Computed values

Q: What does HSE06 give for a substitutional Si impurity at the As site in In7As2Sb5 [No. 12] (substitution level 1/6) (remark: doubtful)?
A: The substitution energy is 1.32 eV.

Q: What does HISS give for a (10-10) slab of wurtzite cadmium(II) oxide (12.6 Å thin film)?
A: The electron affinity is 4.66 eV.

Q: What does PBEsol give for a (001) film of TiErGe (approximately 8 Å thick, with La on the outermost Er sites)?
A: The mean distance to the nearest neighbour is 2.796 Å, the height between the outermost atoms is 5.659 Å and the distance from a replaced site to the nearest atom of the rest of the film is 3.016 Å.

Task: estimate the PBEsol result for Na substituting for Ge in chalcopyrite ZnGeAs2 [I-42d] (12.5% Na).
Answer: computed gap between filled and empty levels 0.000 eV

Task: estimate the LDA result for a sheet of GeSeTe [No. 25] (3L).
Answer: density of states within about 0.2 eV of the Fermi level 0.333 states/eV per atom

Q: What does HISS give for a (10-10) slab of SnCu3 [No. 194] (14.3 Å thin film)?
A: The computed band gap is 0.00 eV.
Experimentally, bulk SnCu3 (Cmcm) has a band gap of 0 eV (metallic, no gap).

Q: What does HSE06 give for Ti5HfN5 [No. 12]?
A: The density of states within about 0.4 eV of the Fermi level is 0.340 states/eV per atom, the shear modulus (Hill average) is 151.8 GPa, the Young's modulus (Hill average) is 381.0 GPa and the Poisson's ratio (Hill average) is 0.255.

Task: estimate the HSE06 result for Cd2AuAg3O8 [No. 2].
Answer: volume 12.5 Å³/atom